Computed values

HSEsol run on Y3BiO4Se2 (Amm2) finished: theoretical band-gap energy = 2.5 eV
optB88-vdW run on RhNb (1 1 0) (#123), 4.0 Å film finished: theoretical band-gap energy = 0.0 eV; vs measured: bulk RhNb (L1_0, P4/mmm): band gap 0 eV (a metal, no gap)
PBEsol run on rocksalt HfN (1 1 0), 8.0 Å film (remark: doubtful) finished: density of states within about 0.2 eV of the Fermi energy = 0.563 states/eV per atom
SevenNet-l3i5 (machine-learned potential) run on Heusler MnCo2Si (1 1 0), 5.9 Å film finished: E_surf = 1.8 J/m^2
PBE run on rocksalt LaSb (0 0 1), 16.4 Å film finished: average distance from each atom to its closest neighbor = 3.235 Å, separation of the film's two opposite outermost atomic planes = 13.17 Å, smallest interatomic separation = 3.180 Å
PBE run on R8 Si (#148) finished: average volume per atom = 18 Å3/atom; vs measured: Si (Fd-3m): volume 20.02 Å³/atom (diffraction)
PBE+D3(BJ) run on Sn2S3Se (#6), 2D sheet, 4 layers finished: theoretical direct gap Eg,dir = 0.874 eV
PBEsol run on thortveitite-type Cd2As2O7 (1 1 0), 5.5 Å film finished: EA = 5.4 eV
revPBE+D3(BJ) run on hexagonal CdTe (11-20) (#186), 4.6 Å film finished: EA = 2.8 eV; vs measured: CdTe (F-43m): electron affinity 4.2 eV
r²SCAN run on La5Sb3 (#193), neutral La-site vacancy (VLa) (8-fold site), 32-atom cell finished: density of states within about 0.4 eV of the Fermi energy = 0.954 states/eV per atom
PBE run on Ta3CoS6 (#182) finished: density of states within about 0.4 eV of the Fermi energy = 0.470 states/eV per atom
PBEsol run on Si3CGe2 (I-4m2), neutral C-on-Ge antisite, 30-atom cell finished: density of states within about 0.4 eV of the Fermi energy = 0.117 states/eV per atom
PBEsol+D3(BJ) run on β-tin-type InSb (1 0 0) (#119), 11.6 Å film (remark: doubtful: it includes the strain energy of another functional's geometry) finished: E_surf = 0.7 J/m^2
HSE06@PBE run on GeSi5N8 (#6) finished: theoretical largest gap near EF = 5.437 eV, theoretical gap between the highest occupied and lowest unoccupied levels = 5.437 eV
PET-OMAD-S (machine-learned potential) run on Ta4HfC5 (#166), Zr substitutional on Hf (ZrHf), 1 in 4 finished: energy of substitution = 0.1 eV
PBE run on TiZrO4 (1 0 0) (#119), 7.8 Å film finished: E_surf = 0.6 J/m^2
HSE06 run on Zn4Hg4SeS3Te4 (#6) (remark: doubtful: it includes the strain energy of another functional's geometry) finished: alloy formation enthalpy from the R3m parent compounds HgZnSTe and HgZnSeTe = -1.710 meV atom⁻¹
r2SCAN+D4 run on Bi2Mg2Eu (#164) (remark: doubtful: it includes the strain energy of another functional's geometry) finished: enthalpy of formation = -0.7 eV atom⁻¹
r²SCAN run on alpha-Ga2O3 (R-3c), neutral Ga vacancy, 40-atom cell finished: average outward relaxation of the first-neighbor shell around the defect = 0.164 Å, greatest distance moved by any host atom = 0.303 Å
PBE run on NaLuO2 (I41/amd), (001) surface, 7.5 Å film finished: ionization potential (IP) = 4.4 eV
PBEsol run on Au (Im-3m), (111) surface, 9.4 Å film finished: density of states within about 0.2 eV of the Fermi energy = 0.348 states/eV per atom
PBE run on tetragonal YOCl (P4/nmm), (100) surface, 7.8 Å film finished: ionization potential (IP) = 6.2 eV
PBE run on InGaP2 (#12), As substitutional on P (AsP), 1 in 18 finished: density of states within about 0.4 eV of the Fermi energy = 0.466 states/eV per atom
AM05 run on Mo2Si3C5 (#160), Sb substitutional on Si (SbSi) (site 3 of 3), 1 in 12 finished: density of states within about 0.4 eV of the Fermi energy = 0.342 states/eV per atom